First-principles data

With PBEsol, we obtain for perovskite potassium metatantalate (+3.6% shear strain between [001] and [110]) a calculated smallest valence-to-conduction band gap at the same k-point of 2.606 eV. In experiments on unstrained KTaO3 (Pm-3m), the smallest direct gap is 4.15 eV (295 K, spectroscopic ellipsometry). With r2SCAN+D3(BJ), we obtain for rock-salt NaF (space group Fm-3m) (-1.5% biaxial strain in the (111) plane) a calculated smallest valence-to-conduction band gap at the same k-point of 7.413 eV. Measurements on unstrained NaF (Fm-3m) find a band gap of 11.5 eV (approximate value). With PBEsol+D3(BJ)+SOC, we obtain for AlGa3S2Se4 (space group Cm) a calculated smallest valence-to-conduction band gap at the same k-point of 1.738 eV. With HSE06+D3, we obtain for tellurium disulfide (space group R-3m) (+2.4% uniaxial strain along [11-20]) a calculated smallest valence-to-conduction band gap at the same k-point of 1.036 eV, a total energy per atom referenced to zero strain of 4.048 meV atom⁻¹ and a uniaxial normal stress (compression negative) of 2.114 GPa. With r²SCAN, we obtain for LaAgCdSb2 (space group P3m1) a calculated smallest valence-to-conduction band gap at the same k-point of 0.819 eV. With EV93, we obtain for In2Al3As3P2 (space group R3m) a calculated smallest valence-to-conduction band gap at the same k-point of 1.900 eV. Calculations on BeMg3S2Te2 (space group R3m) with HSE06 yield a calculated smallest valence-to-conduction band gap at the same k-point of 2.375 eV. With HISS, we obtain for YTlS2 (space group R-3m) a calculated smallest valence-to-conduction band gap at the same k-point of 3.607 eV. Calculations on strontium gallium tantalate (space group C2/m) with HSE06 yield a calculated smallest valence-to-conduction band gap at the same k-point of 5.736 eV. Calculations on Mg4ZnO5 (space group C2/m) with HSE06 yield a calculated smallest valence-to-conduction band gap at the same k-point of 5.769 eV. With vdW-DF-C09, we obtain for gallium orthoniobate (space group Cmcm) a calculated smallest valence-to-conduction band gap at the same k-point of 3.492 eV. Calculations on LaLiSTe (space group R-3m) with PBEsol yield a calculated smallest valence-to-conduction band gap at the same k-point of 2.400 eV. With DD-PBE0, we obtain for CaGeS2 (space group Pm) (on the lattice of CaGeSe2) a calculated smallest valence-to-conduction band gap at the same k-point of 1.399 eV. Calculations on TiGe2O6 (space group P-31m) (on the lattice of TiSn2O6) with HSE06 yield a calculated smallest valence-to-conduction band gap at the same k-point of 3.138 eV. Calculations on ZnAgGaTe3 (space group Cm) with HSE06 yield a calculated smallest valence-to-conduction band gap at the same k-point of 0.938 eV. Calculations on disilicon dinitride oxide (space group Cmc21) (+3.38% shear strain between [001] and [100]) with SCAN yield a calculated smallest valence-to-conduction band gap at the same k-point of 5.548 eV. Calculations on hafnium monosulfide (space group I41md) with HISS yield a calculated smallest valence-to-conduction band gap at the same k-point of 0.564 eV. With r2SCAN+rVV10+SOC, we obtain for Pb4SSeTe2 (space group R3m) (remark: doubtful: the gap is so narrow that the bands may be crossed or inverted) a calculated smallest valence-to-conduction band gap at the same k-point of 0.052 eV. Calculations on CsVOBrCl3 (space group P1) (+2% biaxial strain in the (100) plane, other dimensions held) with N12-SX yield a calculated smallest valence-to-conduction band gap at the same k-point of 2.244 eV. With M05, we obtain for Na2TiTeO6 (space group R3) a calculated smallest valence-to-conduction band gap at the same k-point of 5.550 eV. With r²SCAN, we obtain for Ba2GaNbO6 (space group Fm-3m) a calculated smallest valence-to-conduction band gap at the same k-point of 3.784 eV. With B3PW91, we obtain for LiHfIrGe (space group F-43m) (+1.5% shear strain between [001] and [110]) a calculated smallest valence-to-conduction band gap at the same k-point of 2.527 eV. Calculations on Be3Cd2Zn2S7 (space group R3m) (on the lattice of Be3Cd2Zn2Se7) with HSE06 yield a calculated smallest valence-to-conduction band gap at the same k-point of 2.601 eV. With HISS+SOC, we obtain for GeSc2Se4 (space group R3m) a calculated smallest valence-to-conduction band gap at the same k-point of 1.522 eV.